DFT results

BiLaCs₂S₄ (P2/m, monoclinic), in the unit cell of Rb₂LaBiS₄; WC; calculated smallest direct gap: 2.152 eV
Cd3AsClI2 (Pm); DFT-r2SCAN; volume: 36 Å³/atom
ZnMg₄O₅ (I4/m, tetragonal), (100) plane strained biaxially by +1.5%, remaining dimensions unchanged; DD-PBE0; calculated band gap: 6.0 eV
LuCN2F (Cmcm); mBJ; calculated band gap: 4.4 eV
SnZn₂GeN₄ (I4̄, tetragonal), -1% [001] uniaxial strain; PET-OMat-S+D3(BJ) (machine-learned potential); volume: 12 Å³/atom
RhLiS₂ (P3̄m1, trigonal); vdW-DF-cx; energy of formation: -1.0 eV/atom
CuLaSb (P6₃mc, hexagonal), in the unit cell of LaPtSb; rSCAN; density of states within about 0.2 eV of the Fermi level: 0.861 states/eV per atom
YN (P6₃/mmc, hexagonal); DFT-PBEsol; energy of formation: -1.7 eV/atom; vs experimental value: YN (fcc, Fm-3m): formation enthalpy -71.5 kcal/mol (298 K)
In2GaAl2P3Sb2 (Cm); DFT-r2SCAN; energy of formation: -0.4 eV/atom
Co₂LuB₂ (Fddd, orthorhombic); DFT-PBEsol; lowest optical phonon at the zone centre (negative if imaginary): 89.47 cm⁻¹
ScBi3As4O16 (P2); DFT-PBEsol; hole mass (harmonic mean over directions): 0.894 m_e; shear modulus (Hill average): 46.59 GPa; Young's modulus (Hill average): 124.6 GPa; highest zone-centre vibration of the computed cell: 800.2 cm⁻¹; energy of mixing from BiAsO4 and ScAsO4 in the Pbcn structure: 14.59 meV/atom; Poisson's ratio (Hill average): 0.337
KBr (P4₂/mnm, tetragonal); DFT-HSE06; calculated smallest direct gap: 5.422 eV; vs experimental value: KBr (rock salt, Fm-3m): band gap 7.4 eV (mostly low-temperature values)
TiTaNi2Al4 (Pmm2), -3% uniaxial strain along [001]; DFT-HSE06; density of states within about 0.2 eV of the Fermi level: 0.385 states/eV per atom; energy relative to the unstrained cell: 8.633 meV/atom; uniaxial stress, positive in tension: -6.434 GPa
SnMgCuAgTe₄ (I4̄, tetragonal), -2% [001] uniaxial strain; GW (G0W0@HSE06); calculated band gap: 0.9 eV
CuCo₂W (I4/mmm, tetragonal), in the unit cell of WRh₂Cu; DFT-PBEsol; lowest optical phonon at the zone centre (negative if imaginary): 60.85 cm⁻¹
InNi₃ (Pm3̄m, cubic), uniaxial [001] strain of +2.4%, laterally clamped; AM05; calculated band gap: 0.0 eV; vs experimental value: unstrained InNi3 (P63/mmc): band gap 0 eV (a metal, no gap)
ZrHfPb₂O₆ (P1, triclinic), 3 GPa; PET-OMat-S (machine-learned potential); lowest optical phonon at the zone centre (negative if imaginary): 32.64 cm⁻¹
AlCo₃Mn₂ (Cmmm, orthorhombic); DFT-r2SCAN; density of states within about 0.2 eV of the Fermi level: 0.427 states/eV per atom; spin polarisation near the Fermi level: 57.68 %; largest spin moment on one atom: 3.007 μB
PtRhIr₂ (Pmm2, orthorhombic); PET-OMat-S (machine-learned potential) (remark: without LO-TO splitting); top optical phonon: 201 cm-1
InLiP (P3̄m1, trigonal); PET-MAD-S 1.6 (machine-learned potential); shear modulus (Hill average): 33.85 GPa; Young's modulus (Hill average): 83.06 GPa; elastic constant C11: 98.98 GPa; elastic constant C12: 25.45 GPa; elastic constant C13: 26.70 GPa; elastic constant C33: 100.7 GPa
PtSrGe₂ (R3̄m, rhombohedral); DFT-r2SCAN; energy of formation: -0.7 eV/atom
Cd₄S₂SeTe (Amm2, orthorhombic); DFT-r2SCAN; hole mass (harmonic mean over directions): 0.290 m_e
ZnScMg₂ (P4mm, tetragonal); WC; calculated band gap: 0.0 eV
NiZnY₂B₂N₂ (P4̄m2, tetragonal); MACE-MPA-0 (machine-learned potential); elastic constant C44: 91.97 GPa; Poisson's ratio (Hill average): 0.264; longitudinal speed of sound in a polycrystal: 6.897 km/s; transverse speed of sound in a polycrystal: 3.905 km/s; elastic Debye temperature: 564.8 K
PtNb₂Hf (P4₂/mmc, tetragonal); DFT-PBEsol; phonon-limited resistivity at 300 K: 44 μΩ cm
TiCuRhGa (I-4m2), on the lattice of TiIrRhGa; DFT-HSE06; calculated band gap: 0.0 eV
AlYLaCd (F4̄3m, cubic); DFT (LDA); volume: 25 Å³/atom
AlPd₂ (Cmc2₁, orthorhombic); PET-MAD-S 1.6 (machine-learned potential) (remark: without LO-TO splitting); top optical phonon: 330 cm-1
OsLaSi₃ (I4mm, tetragonal); rev-vdW-DF2; volume: 18 Å³/atom
CdB₂PbO₆ (R3̄, rhombohedral); DFT-PBEsol; volume: 11 Å³/atom
TaZr₅Si₄ (P4/m, tetragonal); DFT-PBEsol; bulk modulus: 154 GPa
GaK₂Cl₅ (I4mm, tetragonal); DFT-r2SCAN; energy of formation: -1.8 eV/atom